DFT results

Measurements on Ga2O3 (β) find an electron affinity of 4 eV (bulk). Within revPBE, the (0001) facet of alpha-gallium sesquioxide in R-3c, no. 167 (6.8-Å-thick slab) is found to have an electron affinity χ of 3.97 eV. Within optB88-vdW, the (11-20) facet of ordered Ba0.5Ca0.5F2 in R-3m, no. 166 (4.1-Å-thick slab) is found to have an electron affinity χ of 1.28 eV. The (010) facet of ordered Hf0.25Zr0.75O2 in Immm, no. 71 (10.4-Å-thick slab) was studied in PBEsol, where its electron affinity χ equals 4.49 eV. Within r2SCAN, the (110) surface of zinc-blende SiGe in F-43m (3.9 Å film, hydrogen-capped) is found to have an electron affinity χ of 2.70 eV. The (001) surface of YNbO4 in P2/c (5.3 Å film) was studied in AM05, where its electron affinity χ equals 2.95 eV. The (100) facet of In2AlN3 in Cmc2_1, no. 36 (15.3-Å-thick slab) was studied in HSE06@PBE, where its electron affinity χ equals 4.15 eV. Within HSE06@PBE, a nanosheet of ordered MgI1.25Br0.75 in Cm, no. 8 (thickness 1 layer) is found to have an electron affinity χ of 2.33 eV. The (110) facet of LiAsSe2 in C2/m, no. 12 (10.8-Å-thick slab) was studied in PBE, where its electron affinity χ equals 4.53 eV. Within PBEsol, the (11-20) facet of GaAlNP in P3m1, no. 156 (3.5-Å-thick slab) is found to have an electron affinity χ of 3.19 eV. Within LDA, a nanosheet of plumbous bromide in Cmce, no. 64 (thickness 1 layer) is found to have an electron affinity χ of 4.41 eV. Experiment gives SnO2 (P42/mnm) an electron affinity of 4.9 eV. The (001) surface of rutile SnO2 in P42/mnm (6.4 Å film) was studied in PW91, where its electron affinity χ equals 6.09 eV. The (010) surface of monoclinic Ga2S3 in Cc (9.8 Å film) was studied in AM05, where its electron affinity χ equals 4.07 eV. In experiments on the (10-10) surface of GaN (P63mc), the electron affinity is 4.06 eV ((10-10) face, scanning tunnelling spectroscopy in vacuum). The (10-10) facet of gallium mononitride (11.2-Å-thick slab) was studied in LAK, where its electron affinity χ equals 3.95 eV. The neutral point defect V_H in a sheet of Si3H (32-atom supercell) was studied in PBEsol, where its electron affinity χ equals 4.35 eV. The (11-20) facet of TiSiC2 in P6_3mc, no. 186 (6.3-Å-thick slab) was studied in PBE, where its electron affinity χ equals 3.29 eV. Within optB88-vdW, the neutral point defect Te_Se (site 1 of 2) in a sheet of MoSeTe (36-atom supercell) (remark: doubtful) is found to have an electron affinity χ of 4.93 eV.